LDA predicts that NaAuCl2 (Amm2) has a calculated band gap of 0.00 eV. PBEsol gives monoclinic LaLuO3 (#11) (under biaxial strain of +1% in the (001) plane) a volume of 14.1 Å³/atom. When SSeW (alloy, P63/mmc) is measured, the optical gap is 1.77 eV (1 layer, micro-photoluminescence peak). rev-vdW-DF2 predicts that hexagonal SSeW (#187) (under biaxial strain of +2% in the (0001) plane) has a calculated smallest direct gap of 0.700 eV. PBE gives orthorhombic ZnGeN2 (Pna21) (+2.4% biaxial strain in the (001) plane) a longest distance from Zn to its first shell of neighbours of 2.120 Å and a strain normal to the (001) plane of -1.083 %. LDA predicts that orthorhombic AlO4Ta (#36) (remark: doubtful: it includes the strain energy of another functional's geometry) has an energy of formation of -3.08 eV/atom. PBE gives an atomically thin sheet of BiSb5Te9 (-2% in-plane uniaxial strain perpendicular to the shortest lattice vector) a lattice constant a of 4.352 Å, a lattice constant b of 22.09 Å, a mean distance to the nearest neighbour of 3.039 Å, a height between the outermost atoms of 7.551 Å, a shortest distance from Sb to its first shell of neighbours of 2.978 Å and a longest distance from Sb to its first shell of neighbours of 3.223 Å. Experiment gives Cl3La (P63/m) a = 7.478, c = 4.375 Å and a density of 3.848 g/cm³ (hexagonal, 298 K, X-ray density). PBEsol predicts that hexagonal Cl3La (#176) has a lattice constant a of 7.427 Å, a lattice constant c of 4.312 Å, a density of 3.954 g/cm³, a mean distance to the nearest neighbour of 2.916 Å, a shortest distance from Cl to its first shell of neighbours of 2.916 Å and a longest distance from Cl to its first shell of neighbours of 2.931 Å. PBEsol gives YNbO4 (P-4m2) a lowest optical phonon at the zone centre (negative if imaginary) of -191.7 cm⁻¹ and a mean electronic relative permittivity of 6.692. PET-OMAD-S (machine-learned potential) gives TaHfN (P31m) a bulk modulus of 219 GPa. PBEsol predicts that cubic CoMnRuSi (#216) has a density of states within about 0.2 eV of the Fermi level of 0.529 states/eV per atom, a mean Fermi velocity of 1.766 10⁵ m/s, a spin polarisation near the Fermi level of 98.44 %, a shear modulus (Hill average) of 109.0 GPa, a Young's modulus (Hill average) of 286.4 GPa and an elastic constant C11 of 359.2 GPa. rev-vdW-DF2 predicts that tetragonal IInPSc (#99) has an energy of formation of -0.68 eV/atom. PBEsol predicts that monoclinic HfPtSe2Te2 (#10) (pressurized to 1.5 GPa) has a volume of 23.3 Å³/atom. rev-vdW-DF2 predicts that 2H-S2W (#194) has an elastic constant C33 of 52.10 GPa, an elastic constant C44 of 17.42 GPa and a Poisson's ratio (Hill average) of 0.207. PBEsol predicts that HfZn3 (Pm-3m) has a density of 9.913 g/cm³, a mean distance to the nearest neighbour of 2.810 Å, a lattice constant a of 3.974 Å and a mean distance from the Hf site to its 12 nearest neighbours of 2.810 Å. In experiments on unstrained SnPbO3 (Fd-3m), the volume is 15.39 Å³/atom (diffraction). PBEsol gives SnPbO3 (Amm2) (-3.6% biaxial strain in the (001) plane) a volume of 13.2 Å³/atom. PBEsol gives monoclinic AsNbO7Zn2 (#12) a mean electron mass of 0.53 m_e. In experiments on BaGe (Cmcm), the volume is 32.45 Å³/atom (diffraction). AM05 predicts that orthorhombic BaGe (#63) has a volume of 32.3 Å³/atom. PBE gives A-type O3Y2 (#164) an elastic constant C33 of 171.2 GPa and an elastic constant C44 of 77.21 GPa. r²SCAN gives tetragonal Si9Sn (#82) a volume of 21.3 Å³/atom. PBE predicts that hexagonal AlRu3SiY (#194) has a calculated band gap of 0.00 eV. MACE-MPA-0 (machine-learned potential) gives Ni10Zn3Si3 (Amm2) (+1.5% biaxial strain in the (010) plane) a volume of 11.4 Å³/atom. HSE06 gives a sheet of SnSSe a calculated band gap of 1.72 eV. Experiment gives NiSiTi (Pnma) a volume of 13.19 Å³/atom (diffraction). PBE predicts that half-Heusler NiSiTi has a volume of 14.4 Å³/atom. SevenNet-l3i5 (machine-learned potential) gives monoclinic Ge2SeTe (#8) (under biaxial strain of +1% in the (010) plane) a volume of 26.4 Å³/atom. PBE gives hexagonal Co6Ge6Ta (#191) a density of states within about 0.4 eV of the Fermi level of 0.768 states/eV per atom. PBE gives an atomically thin sheet of PtS4Se2Ta2 (remark: doubtful: it includes the strain energy of another functional's geometry) an energy of formation of -0.80 eV/atom. r²SCAN+D3(BJ) gives trigonal Hf2Se4Te2Zr (#156) a lattice constant a of 3.815 Å, a lattice constant c of 19.20 Å, a density of 6.991 g/cm³ and a mean distance to the nearest neighbour of 2.742 Å. HSE06@PBE gives Y2InGaO6 (P-6m2) (at 3 GPa) a calculated smallest direct gap of 4.092 eV. Experiment gives HfGeO4 (I41/a) a bulk modulus of 242 GPa (high-pressure angle-dispersive powder X-ray diffraction). PBE predicts that HfGeO4 (Cmmm) has a bulk modulus of 206 GPa. PBE gives orthorhombic BaCaHf2O6 (#25) (remark: doubtful) a hole mass (harmonic mean over directions) of 1.786 m_e. PBE gives NiPt (R-3m) (+2% biaxial strain in the (0001) plane) a strain normal to the (0001) plane of -1.495 %. PBE gives monoclinic Lu2O7Si2 (#12) (under biaxial strain of +1% in the (001) plane) a longest distance from Si to its first shell of neighbours of 1.650 Å and a strain normal to the (001) plane of -1.062 %.